Simulation summary

Formula, Space group, Case, observed, Functional, Result
YBiH2, P63/mmc, -, -, DFT (r2SCAN), net moment 0.00 μB/atom
sodium ytterbium cadmium antimonide (Na2YbCdSb2), Pmc2_1, -, -, hybrid DFT (HSE06), calculated least direct gap 0.85 eV
cesium sodium lithium chloride (CsNaLi3Cl5), Pmc2_1, -, -, hybrid DFT (HSE06), calculated least direct gap 6.49 eV
YInAl2, P4/mmm, -, -, DFT (PBE), energy of formation -0.38 eV/atom
SrAl4 intermetallic, I4/mmm, -, -, isotropic Eliashberg theory in r²SCAN, superconducting temperature by isotropic Eliashberg theory in r2SCAN 0.0 K
Sc6RhTe2, P-62m, -, -, DFT (r2SCAN), root-mean-square Fermi velocity 1.96 10⁵ m/s; ratio of the highest to the lowest plasma frequency 1.89
magnesium palladium tin boride (MgPd6SnB), P4/nmm, -, -, "a learned potential, at 300 K with vibrations, on a structure that the potential relaxed and DFT didn't", volume at 300 K with vibrations by a learned potential 14.70 Å³ per atom
ottemannite Sn2S3, Pnma, -, "density 4.87 g/cm³ (ottemannite, synthetic)", HSE06+D3, calculated least direct gap 1.06 eV; density 4.98 g/cm³; energy above competing phases 2 meV/atom
Sr4Sb2O, I4mm, -, -, r²SCAN+rVV10, volume 30.2 Å³/atom
MgPtSn, P-62m, -, -, DFT (r2SCAN), share of sunlight that a flat surface absorbs 34 %; plasmonic quality −ε1/ε2 at 633 nm 0.59; reflectance at 633 nm 67 %; transmittance of daylight through a film 10 nm thick 30 %; contrast of the reflectance between polarisations at 633 nm 7 points; ratio of the second-greatest to the greatest of the three principal plasma energies 0.82
Li8BaZn intermetallic, R-3m, -, -, DFT (r2SCAN), volume 24.3 Å³/atom
rhombohedral perovskite caesium germanium iodide, -, -, -, "r²SCAN+rVV10 with independent particles and HSE06's gap, where absorption reaches 1 per μm", photon energy at which absorption reaches 1 per μm 1.19 eV
Ba2ZnO2Br2, C2/m, -, -, "HSE06, on the structure from r²SCAN+rVV10", electronic permittivity in HSE06 3.46
iron tetranitride (FeN4), P-1, -, -, DFT (r2SCAN), density 4.99 g/cm³; energy above competing phases 572 meV/atom; cohesive energy 4.26 eV/atom; states at Fermi level 0.08 per eV per atom
titanium vanadium nitride (TiVN3), Cc, -, -, "r²SCAN, for one domain at 0 K", size of the longitudinal piezoelectric coefficient d along c 0.1 pC/N
Sb2SeCl, R-3m, "temperature: 900, doping: 20", -, DFT (r2SCAN), conductivity mass with 10²⁰ electrons per cm³ at 900 K 0.48 mₑ; complexity factor with 10²⁰ electrons per cm³ at 900 K 0.8; conductivity mass with 10²⁰ holes per cm³ at 900 K 1.30 mₑ; complexity factor with 10²⁰ holes per cm³ at 900 K 0.4; two-signed Seebeck coefficient at 900 K -30 μV/K
SnLu4CN2, P3m1, -, -, DFT (PBEsol), phonon-limited resistivity at 300 K 38.7 μΩ cm
platinum monoboride (PtB), P4/nmm, -, PtB (P63/mmc): volume 9.91 Å³/atom (diffraction), DFT (r2SCAN), volume 11.7 Å³/atom
lanthanum yttrium iridium chloride (LaY2IrCl3), P2_1/m, -, -, r²SCAN+rVV10, net moment 0.00 μB/atom
LiPtGe, P63/mmc, -, -, DFT (r2SCAN), volume 14.8 Å³/atom
V3GeN, Cmcm, -, -, DFT (r2SCAN), "spin polarisation of the current, negative for the minority spin 0.0 %; lowest plasma frequency of any direction 3.34 eV; highest plasma frequency of any direction 3.65 eV; resistivity times mean free path 12.1 10⁻¹⁶ Ω m²; resistivity times mean free path, along the best axis 11.2 10⁻¹⁶ Ω m²; resistivity times mean free path, along the worst axis 13.2 10⁻¹⁶ Ω m²"
Bi2LaTe2I5, C2/m, -, -, HSE06+D3, calculated band gap 1.45 eV
potassium calcium zirconium oxide (K2CaZrO4), C2/m, -, -, DFT (r2SCAN), net moment 0.00 μB/atom
SnBrF, Pnma, -, -, hybrid DFT (HSE06), calculated band gap 3.69 eV